DFT results

| Formula | Symmetry | System | experimental value | Theory | Remark | Result |
|---|---|---|---|---|---|---|
| tetragonal PbTiO3 | P4mm | +3% uniaxial strain along [110], other dimensions held | - | PBE | doubtful | electron effective mass 1.00 mₑ |
| rhombohedral graphite (C) | R-3m | started as C2/m | a = 2.456, c = 10.044 Å (graphite, rhombohedral, hexagonal axes); C (hex, P63/mmc): density 2.26 g/cm³ | rev-vdW-DF2 | - | ρ 2.285 g cm⁻³; average nearest-neighbor distance ⟨dNN⟩ 1.424 Å; a 2.466 Å; c-axis lattice parameter 9.945 Å; shortest interatomic distance involving C 1.424 Å |
| monoclinic ordered Ta0.25Nb0.75VO5 | Pm, monoclinic | - | - | PBE+U | - | mean atomic volume 17.3 Å³/atom |
| rhombohedral LuTaP2Cl2 | R-3m, rhombohedral | - | - | PET-OMat-S (machine-learned potential) | without LO-TO splitting | highest optical phonon frequency at Γ 347 cm-1 |
| orthorhombic sodium iron manganese oxide (NaFeMnO4) | Imma, orthorhombic | -0.75% axial strain in the [001] direction | - | PBE | - | electronic density of states near the Fermi level (within about 0.4 eV) 0.359 states/eV per atom; spin polarization P close to the Fermi level -8.84 %; maximum spin magnetic moment on a single atom 3.834 μB; strain energy 0.118 meV atom⁻¹; uniaxial stress (+ tensile, − compressive) -0.537 GPa |
| ordered MoS1.5Se0.5 | - | 2D sheet, +0.5% in-plane biaxial strain | - | revPBE | doubtful | VBM depth below vacuum 5.37 eV |
| tetragonal Ta3SbS10 | P4mm, tetragonal | - | - | MACE-MPA-0 (machine-learned potential) | - | formation energy per atom -0.31 eV per atom |
| hexagonal Ca-Mg-Nb compound CaMg14Nb | P-6m2, hexagonal | (0001) plane strained biaxially by -1.6% | - | PBEsol | - | a 6.316 Å; c-axis lattice parameter 10.24 Å; ρ 2.221 g cm⁻³; average nearest-neighbor distance ⟨dNN⟩ 3.047 Å; shortest Ca–neighbor distance in the first coordination shell 3.158 Å; maximum first-shell bond length around calcium 3.244 Å |
| monoclinic ordered PtGe0.5Si0.5 | P21, monoclinic | - | - | PBEsol | - | ρ 13.18 g cm⁻³; average nearest-neighbor distance ⟨dNN⟩ 2.434 Å; a 4.914 Å; b 4.633 Å; c-axis lattice parameter 5.935 Å; lattice angle β of the conventional cell 113.7 degrees |
| KCdSb | P4/nmm | +0.75% uniaxial strain along [110] | - | r²SCAN+SOC | - | strain energy 0.214 meV atom⁻¹; uniaxial stress (+ tensile, − compressive) 0.282 GPa |
| cubic Co-Ti compound CoTi | Pm-3m, cubic | - | band gap 0 eV (a metal, no gap) | WC | - | computed band-gap energy 0.00 eV |
| monoclinic ordered PtRuGe0.5Si1.5 | Pm, monoclinic | - | - | PBE | - | ρ 10.54 g cm⁻³; average nearest-neighbor distance ⟨dNN⟩ 2.440 Å; a 5.713 Å; b 3.209 Å; c-axis lattice parameter 6.440 Å; lattice angle β of the conventional cell 90.21 degrees |
| AgInPI | R3m | - | - | r2SCAN | - | electronic density of states near the Fermi level (within about 0.2 eV) 0.227 states/eV per atom; average Fermi velocity 5.224 10⁵ m/s |
| trigonal Zr3CN2 | P-3m1, trigonal | (0001) plane strained biaxially by -1% | - | SevenNet-0 (machine-learned potential) | - | mean atomic volume 12.5 Å³/atom |
| hexagonal Mg-Hf-Hg compound MgHfHg6 | P-6m2, hexagonal | -0.75% axial strain in the [0001] direction | - | r2SCAN | - | mean atomic volume 21.5 Å³/atom |
| VO2 | Imma | - | V2O4 (lenoblite): formation enthalpy -1435 kJ/mol (298 K) | MS2 | doubtful: it includes the strain energy of another functional's geometry | formation energy per atom -2.52 eV per atom |
| palladium (Pd) | - | - | bulk modulus 180.8 GPa (fcc) | LAK | - | B0 130 GPa |
| tetragonal calcium zirconium tin oxide (Ca2ZrSnO6) | P4/mmm, tetragonal | - | - | vdW-DF-cx | - | computed band-gap energy 3.50 eV |
| rocksalt barium telluride | Fm-3m, cubic | - | volume 42.62 Å³/atom (diffraction) | r²SCAN+D3(BJ) | - | mean atomic volume 43.5 Å³/atom |
| CoPd | P-6m2 | - | CoPd (Fm-3m): saturation moment per atom 1.16 μB (extrapolated to 0 K and infinite field, magnetic induction) | PBEsol | - | net spin moment 1.12 μ_B/atom |
| CaGa2As2 | P21/c | - | CaGa2As2 (trigonal): density 4.793 g/cm³ (200 K, calculated from X-ray cell) | PBEsol | - | ρ 4.951 g cm⁻³; average nearest-neighbor distance ⟨dNN⟩ 2.576 Å; a 7.043 Å; b 9.582 Å; c-axis lattice parameter 7.305 Å; lattice angle β of the conventional cell 116.3 degrees |
| tetragonal barium titanate | P4mm, tetragonal | -3% axial strain in the [001] direction | unstrained BaTiO3 (P4mm): volume 12.86 Å³/atom (diffraction) | SevenNet-0 (machine-learned potential) | - | mean atomic volume 13.3 Å³/atom |
| monoclinic AgH4InO4 | P2/m, monoclinic | - | - | PBE+D3(BJ) | without LO-TO splitting | highest optical phonon frequency at Γ 3708 cm-1 |
| CuHfF6 | P-1 | +4.5% shear strain between [100] and [010] | - | PBE+U | - | electronic density of states near the Fermi level (within about 0.2 eV) 0.533 states/eV per atom |
| hexagonal ordered Ge0.5Si0.5C | P-6m2, hexagonal | pressure: 8 GPa | - | optB88-vdW | - | mean atomic volume 13.3 Å³/atom |
| beta-Si3N4 | P63/m | +1.2% uniaxial strain along [1-100] | Si3N4 (amorphous): electron mass 0.5 m_e (film, approximate value) | GFN1-xTB (tight binding) | - | electron effective mass 1.26 mₑ |
| tantalum tungsten selenide (TaWSe4) | - | 2D sheet | - | RPBE | doubtful: it includes the strain energy of another functional's geometry | formation energy per atom -0.59 eV per atom |
| tetragonal ordered ZnHf0.5Zr0.5O3 | P4/mmm, tetragonal | - | - | PBE | - | lowest q = 0 optical phonon frequency ν_opt (minus sign if imaginary) -295.6 cm-1 |
| tetragonal sodium tetrafluoroaurate (NaAuF4) | I4/mcm, tetragonal | - | - | PBE0@PBE | - | computed direct band gap 4.887 eV |
| trigonal In2GaP2As | P3m1, trigonal | - | - | r2SCAN | - | mean atomic volume 24.8 Å³/atom |
| CdBeSSe | P3m1 | - | - | RPBE+U | - | mean atomic volume 22.2 Å³/atom |
| rhombohedral ordered Si0.5Sn0.5 | R-3m, rhombohedral | (11-20) plane strained biaxially by -1% | - | GFN1-xTB (tight binding) | - | lowest q = 0 optical phonon frequency ν_opt (minus sign if imaginary) 33.93 cm-1 |